DFT results

We ran DFT (PBEsol) on chromium platinum oxide (CrPtO2) [C2/m] (biaxially strained by +2% in the (010) plane, cell otherwise fixed) and found that its strain-induced change in total energy is 16.02 meV/atom and its avg. in-plane stress (+ = tension) is 11.39 GPa.
We ran DFT (r2SCAN) on MgCd2Zn3O6 [Cm] (+1.2% biaxial strain in the (100) plane) and found that its mean atomic volume is 13.4 A^3/atom.
When gallium yttrium nitride (GaY3N4) [P-43m] is calculated with PET-OMat-S (machine-learned potential), the aggregate compressional wave velocity V_P is 5.587 km s⁻¹, the polycrystalline shear wave velocity is 2.570 km s⁻¹ and the θ_D from the mean sound velocity is 337.9 K.
We ran DFT (PBEsol) on SnGeSeS3 [P1] (ε = -1.5% along [001], all other strain components zero) and found that its average nearest-neighbour interatomic distance is 2.284 Å, its minimum first-shell distance around Sn is 2.419 Å and its first-shell Sn bond distance (max.) is 2.537 Å.
When cesium rubidium iron arsenide (CsRbFe4As4) [Cmmm] ((100) plane strained biaxially by -3.6%) is calculated with DFT (LDA), the magnetic moment is 0.33 μ_B/atom.
When GaB3N3As [Cm] is calculated with rev-vdW-DF2, the electron effective mass is 0.80 m₀.
When pyrite-type PtAs2 is calculated with HSE06+D3(BJ)-ATM, the calculated smallest direct gap is 1.550 eV.
We ran DFT (PBE) on wurtzite BeS and found that its mean atomic volume is 14.6 A^3/atom.
We ran DFT (PBEsol) on rutile HfO2 [P4_2/mnm] and found that its E − E(Pca21) is 35.02 meV/atom.
In experiments on unstrained ZnSe (P63mc), the volume is 22.39 Å³/atom (diffraction). We ran DFT (PBEsol) on wurtzite ZnSe (+0.5% uniaxial deformation along [0001]) and found that its mean atomic volume is 22.4 A^3/atom.
When Ga2B2N3As [Pmm2] is calculated with rVV10, the mean atomic volume is 14.8 A^3/atom.
When CrNiTe2 [P-3m1] is calculated with DFT (r2SCAN) (remark: doubtful), the density of states within about 0.2 eV of the Fermi energy is 0.438 states/eV per atom, the Fermi-surface average of v_F is 4.200 10⁵ m/s, the spin polarization P close to the Fermi level is 43.35 % and the highest spin magnetic moment among all atomic sites is 3.014 Bohr magnetons.
We ran AM05 on La4InSnSi4 [P4/m] (on the lattice of La4InSnGe4) and found that its density of states within about 0.2 eV of the Fermi energy is 0.422 states/eV per atom.
In the lab, unstrained BaTiO3 (phase not stated) shows an electron mass of 10 m_e (smallest effective mass, slightly oxygen-deficient). When rhombohedral BaTiO3 ((0001) plane strained biaxially by -3%) is calculated with DFT (PBEsol), the electron effective mass is 0.70 m₀.
When SnSi3C2Ge2 [Cmm2] (P = 7.5 GPa) is calculated with DFT (r2SCAN), the density of states within about 0.2 eV of the Fermi energy is 0.187 states/eV per atom.
We ran DFT (r2SCAN) on hafnium tantalum carbide (HfTa4C5) [Immm] (+1% uniaxial deformation along [001]) and found that its density of states within about 0.2 eV of the Fermi energy is 0.256 states/eV per atom, its strain-induced change in total energy is 1.805 meV/atom and its axial stress under uniaxial loading (tensile positive) is 5.054 GPa.